Formula	Symmetry	System	measured	Theory	Remark	Result
Pt2CuCa7O12	#5	-	-	DFT-r2SCAN	-	per-axis rms displacement of Ca atoms from equilibrium at 0 K 0.047 Å; per-axis rms displacement of Cu atoms from equilibrium at 0 K 0.042 Å; per-axis rms displacement of Pt atoms from equilibrium at 0 K 0.026 Å; per-axis rms displacement of O atoms from equilibrium at 0 K 0.058 Å
Li2O2	P-62m	-	Li2O2 (P63/mmc): highest zone-centre phonon = 790 cm⁻¹ (powder, Raman)	DFT-r2SCAN	without LO-TO splitting	ω_max(Γ) 895 cm^-1
Gd2Zn(SO4)2(TeO3)2	P-1	-	-	DFT-r2SCAN	-	u_rms(Gd) along a at 298 K 0.086 Å; root mean square displacement (RMSD) of Gd along the crystallographic b axis at 298 K 0.079 Å; Gd c-axis RMS displacement at 298 K 0.081 Å; u_rms(Zn) along a at 298 K 0.087 Å; root mean square displacement (RMSD) of Zn along the crystallographic b axis at 298 K 0.103 Å; Zn c-axis RMS displacement at 298 K 0.091 Å
CaAlO4B	#37	at T = 300 K	-	DFT-r2SCAN	-	50% quantile of the κ_L-weighted phonon frequency distribution for a 100 nm grain size 75 cm^-1; 90% quantile of the κ_L-weighted phonon frequency distribution for a 100 nm grain size 380 cm^-1
MoSeS (molybdenum sulfide selenide)	#187	-	-	r2SCAN+rVV10	-	spontaneous polarization 0.0 μC cm⁻²
LaSbO4	P21/c	-	-	DFT-r2SCAN	without LO-TO splitting	ω_max(Γ) 708 cm^-1
SnPdAg2F8	#2	-	-	r2SCAN + spin-orbit coupling	The undoped crystal's own electrons and holes change the coefficient by 10 μV/K or more up to 10¹⁸ per cm³ at 900 K, and the second set's often at heavier doping and lower temperature too. Those values hang on the gap, and on giving electrons and holes the same relaxation time. r2SCAN usually makes a gap too narrow. HSE06 gives these bands a gap of 2.94 eV; The holes are so heavy that they may hop rather than move in bands, which the calculation assumes	intrinsic thermopower at 600 K -4 μV/K; intrinsic thermopower at 900 K 48 μV/K
CaAg2S2	P-3m1	-	-	r2SCAN + spin-orbit coupling	-	intrinsic thermopower at 900 K with a scattering rate proportional to the density of states -672 μV/K
MgCaBaAs2	#36	-	-	r2SCAN+rVV10 and r2SCAN	-	largest thickness-shear coupling k² 6.2 %; maximum effective transverse piezoelectric stress constant of a clamped thin film 0.77 C/m²; largest energy harvesting figure of merit e_31,f²/ε 3.7 GPa
SnBa4S5	#79	-	-	r2SCAN+rVV10 and r2SCAN	-	peak center of the strongest Raman line 243 cm^-1; percent area of the most intense Raman band 35; absolute Raman efficiency of the dominant peak 500 ×10⁻⁹ per cm per sr; sum of the scattering efficiencies of all Raman lines 1400 ×10⁻⁹ per cm per sr; directionally averaged high-frequency permittivity 5.29
CuHfGe	#139	-	-	DFT-r2SCAN	-	percent expansion of the a axis for 1% volume expansion 0.34; Δc/c (%) per 1% ΔV/V 0.33
chalcopyrite cadmium germanium phosphide	-	-	-	DFT-r2SCAN	-	per-axis rms displacement of Cd atoms from equilibrium at 298 K 0.112 Å; per-axis rms displacement of Ge atoms from equilibrium at 298 K 0.085 Å; per-axis rms displacement of P atoms from equilibrium at 298 K 0.091 Å
GaF3	R-3c	holes	-	r2SCAN + spin-orbit coupling	The holes are so heavy that they may hop rather than move in bands, which the calculation assumes	maximum PF/τ at 300 K 22 ×10¹⁰ W/(m K² s); maximum PF/τ at 600 K 23 ×10¹⁰ W/(m K² s); maximum PF/τ at 900 K 21 ×10¹⁰ W/(m K² s)
In4ZnP4S	#160	-	-	r2SCAN+rVV10 and r2SCAN	-	largest thickness-shear coupling k² 0.0 %; maximum effective transverse piezoelectric stress constant of a clamped thin film 0.04 C/m²; largest energy harvesting figure of merit e_31,f²/ε 0.01 GPa
pyrochlore terbium titanate	-	-	-	DFT-r2SCAN	-	average Tb vibrational frequency ω_av 111 cm^-1; average Ti vibrational frequency ω_av 274 cm^-1; average O vibrational frequency ω_av 422 cm^-1
Ge2Sb2Se5	#164	-	-	r2SCAN+rVV10	-	heat of formation -0.2 eV/atom